{"compound": "ordered Ga₀.₅Al₀.₅N", "space_group": "P3m1", "method": "GGA-PBE", "atomic volume [A^3/atom]": 11.2}
{"compound": "ordered Ge₀.₅Si₀.₅O₂", "space_group": "C222₁", "method": "PET-OMat-S (machine-learned potential)", "atomic volume [A^3/atom]": 15.3}
{"compound": "MnFe₂Ni₃", "space_group": "P2/m", "method": "PET-OMat-S (machine-learned potential)", "atomic volume [A^3/atom]": 11.4}
{"compound": "Mg4ZnO5", "space_group": "C2/m", "method": "MACE-MPA-0 (machine-learned potential)", "atomic volume [A^3/atom]": 9.7}
{"compound": "Al₃P₂As", "space_group": "Cm", "method": "PET-MAD-S 1.6+D3(BJ) (machine-learned potential)", "atomic volume [A^3/atom]": 21.0}
{"compound": "chalcopyrite copper gallium diselenide", "method": "DFT-LDA", "atomic volume [A^3/atom]": 21.5, "experiment": "volume 21.76 Å³/atom (293 K, diffraction)"}
{"compound": "ordered Sb₂Se₁.₅Te₁.₅", "space_group": "C2/m", "method": "PET-OMat-S+D3(BJ) (machine-learned potential)", "atomic volume [A^3/atom]": 29.0}
{"compound": "ordered Sc₀.₇₅In₀.₂₅N", "space_group": "Pm3̄m", "method": "PET-OMAD-S (machine-learned potential)", "atomic volume [A^3/atom]": 11.5}
{"compound": "SrCaAu₄O₈", "space_group": "I4̄", "method": "revPBE", "atomic volume [A^3/atom]": 14.4}
{"compound": "ordered Al₀.₇₅Ga₀.₂₅As", "space_group": "P4̄3m", "method": "MACE-MPA-0 (machine-learned potential)", "atomic volume [A^3/atom]": 23.5}
{"compound": "VFe₂CoN", "space_group": "Pmmm", "method": "MACE-MPA-0 (machine-learned potential)", "atomic volume [A^3/atom]": 10.7}
{"compound": "TiWTaC3", "space_group": "P3m1", "method": "MACE-MPA-0 (machine-learned potential)", "atomic volume [A^3/atom]": 10.6}
{"compound": "Ta₃Mo", "space_group": "Fm3̄m", "method": "GGA-PBEsol", "atomic volume [A^3/atom]": 17.0}
{"compound": "Cs3RbO2", "space_group": "R-3m", "method": "SevenNet-l3i5+D3(BJ) (machine-learned potential)", "atomic volume [A^3/atom]": 33.8}
{"compound": "rock-salt NaBr", "space_group": "Fm-3m", "method": "GGA-PBE", "atomic volume [A^3/atom]": 27.3, "experiment": "volume 26.64 Å³/atom (diffraction)"}
{"compound": "ordered Sc₀.₆In₀.₄N", "space_group": "C2/m", "method": "PET-MAD-S 1.6 (machine-learned potential)", "atomic volume [A^3/atom]": 11.8}